Computed values

- Sc2SnO5, (001) film, about 10 Å thick (on the ordered crystal's own axes), with Se for the outermost O: HSE06 computed energy gap 0.76 eV
- Cu (Fm-3m), (111) surface, 10.3 Å film: r²SCAN computed energy gap 0.00 eV [experiment: bulk Cu (Fm-3m): band gap 0 eV (a metal, no gap)]
- orthorhombic InCl (Cmcm), (001) face, 9.0 Å thick layer: HSE06@PBE computed energy gap 2.51 eV
- zincblende ZnS (F4̄3m), (110) face, 9.5 Å thick layer: PBE0@PBE computed energy gap 4.35 eV [experiment: bulk ZnS (β, F-43m): band gap 3.6 eV (0 K)]
- polar orthorhombic ZrO₂, (100) face, 5.3 Å thick layer: HSE06@PBE computed energy gap 5.64 eV [experiment: bulk ZrO2 (phase not stated): band gap 5.8 eV]
- cubic LaAu (Pm3̄m), (110) face, 15.8 Å thick layer: PBE computed energy gap 0.00 eV
- triclinic MgZnBr₄ (P1̄): PBE0 computed energy gap 5.37 eV
- Ga4TeSe3 (Cm): LDA computed energy gap 0.54 eV
- Y5In3O12 (P1): r²SCAN computed energy gap 3.75 eV
- trigonal ZrSSe (P3m1), 2D sheet, 1-layer-thick film: r²SCAN+D3(BJ) computed energy gap 1.08 eV [experiment: bulk ZrSSe (alloy, P-3m1): band gap 1.32 eV (optical absorption)]
- Mg4SnGeO4Se4 (Cm): PBEsol computed energy gap 0.44 eV
- rhombohedral BaSrPI (R3m): HSE06@PBE computed energy gap 2.13 eV
- Li4H3O3Cl (P21/m): PBE computed energy gap 4.69 eV
- wurtzite CdSe (P63mc), (10-10) surface, 7.5 Å film: rSCAN computed energy gap 1.72 eV [experiment: bulk CdSe (P63mc): band gap 1.73 eV (bulk)]
- monoclinic Cd₉ZnHg₂S₁₂ (Cm): LDA computed energy gap 0.63 eV
- FeB-type TiSi (Pnma), (001) surface, 12.3 Å film: MS2 computed energy gap 0.00 eV [experiment: bulk TiSi (Pnma): band gap 0 eV (metallic, no gap)]